1. YSiGeNbS₈ in I-4m2: MACE-MPA-0 (machine-learned potential) GH 25.58 GPa, Young's modulus (Voigt–Reuss–Hill average) 67.59 GPa, elastic constant C11 91.11 GPa, elastic constant C12 26.31 GPa, elastic constant C13 54.03 GPa, elastic constant C33 155.3 GPa
2. ScCu2GaO4 in P-3m1, -1.5% biaxial strain in the (0001) plane: r2SCAN calculated E_gap 1.47 eV
3. V₂O₄Se in C2/m, external pressure of 6 GPa: PBEsol density of states N(E) averaged over approximately EF ± 0.2 eV 0.668 states/eV per atom
4. BaSrTi2O6 in Fm-3m, -0.75% uniaxial strain along [111]: PBEsol average volume per atom 12.2 A^3/atom
5. La₂IrIn₈ in P4/mmm: optB88-vdW average volume per atom 26.0 A^3/atom [experiment: volume = 24.79 Å³/atom (293 K, diffraction)]
6. SiGe in I2₁2₁2₁: PET-OMat-S (machine-learned potential) θD from elastic constants 435.6 K
7. NaCl-type HgTe, initial structure: rock salt: PBE K0 47 GPa [experiment: HgTe (4-coordinated): bulk modulus = 42.3 GPa]
8. Mg₃Sb₂As₂P₂ in Cmm2: vdW-DF-cx calculated E_gap 0.00 eV
9. In₂PAs in P-4m2: PBEsol+D3(BJ)-ATM (remark: without LO-TO splitting) highest optical phonon frequency at Γ 308 cm⁻¹
10. Ge₃SSeTe in P3m1: PBE hole conductivity effective mass (directional harmonic mean) 0.270 m_e
11. CdPb3STe3 in Pmm2: PBEsol electron band mass 0.52 m_e
12. 18R-ZnS in R3m: PET-OMat-S (machine-learned potential) ΔHf -0.82 eV per atom [experiment: ZnS (zinc blende, F-43m): formation enthalpy = -203 kJ/mol (298 K)]
13. HfSiCSn in P3m1: PET-OMat-S (machine-learned potential) (remark: doubtful: the cell's symmetry or starting geometry may have kept it from a lower structure; without LO-TO splitting) highest optical phonon frequency at Γ 840 cm⁻¹
14. CsLiBi₂O₆ in R3: MACE-MPA-0 (machine-learned potential) elastic constant C44 35.64 GPa, Poisson's ratio (Voigt–Reuss–Hill average) 0.183, polycrystalline P-wave velocity 3.638 km s⁻¹, speed of sound (shear waves, polycrystal) 2.267 km s⁻¹, θD from elastic constants 297.1 K
15. BaTiO₃ in Amm2, (010) biaxial strain, ε = +0.75%: PBEsol (remark: doubtful) hole conductivity effective mass (directional harmonic mean) 1.209 m_e
16. SnSi₄C₅ in P3m1: HSE06 calculated E_gap 1.47 eV
17. SnGe3Te4 in Cm, +2.4% biaxial strain in the (001) plane, other dimensions held: PBEsol mean nearest-neighbor separation 2.858 Å, distance from germanium to the closest atom in its first coordination shell 2.818 Å, maximum first-shell Ge–neighbour separation r_max 3.261 Å
18. Ti₂SiGe in Pmmm: r2SCAN average volume per atom 15.2 A^3/atom
19. LaPb₂TaO₆ in R-3, R-3 ordering, 73% unlike pairs: PBEsol average volume per atom 15.5 A^3/atom
20. tetragonal AgI in P4/nmm, -1.5% biaxial strain in the (001) plane: GFN1-xTB (tight binding) (remark: doubtful: it relaxed to a cell whose proportions differ from the given one's by over 8%; without LO-TO splitting) highest optical phonon frequency at Γ 138 cm⁻¹ [experiment: AgI (P63mc): highest zone-centre phonon = 112 cm⁻¹ (nanostructure, Raman scattering)]
21. rutile SnO2 in P42/mnm, -1.5% biaxial strain in the (001) plane: PBE (001) out-of-plane strain 1.074 %
22. In4Se3S in P3m1: PBE+D3(BJ) hole conductivity effective mass (directional harmonic mean) 0.153 m_e, GH 14.51 GPa, Young's modulus (Voigt–Reuss–Hill average) 37.01 GPa, elastic constant C11 64.66 GPa, elastic constant C12 21.38 GPa
23. hexagonal La₂O₃, +6.75% shear, axes [1-100] and [11-20]: LDA calculated E_gap 3.60 eV [experiment: unstrained La2O3 (P-3m1): band gap = 6.0 eV]
24. Al₂NP in R-3m: PBE+D3(BJ) density of states N(E) averaged over approximately EF ± 0.2 eV 0.204 states/eV per atom, average band velocity magnitude at EF 8.297 10⁵ m/s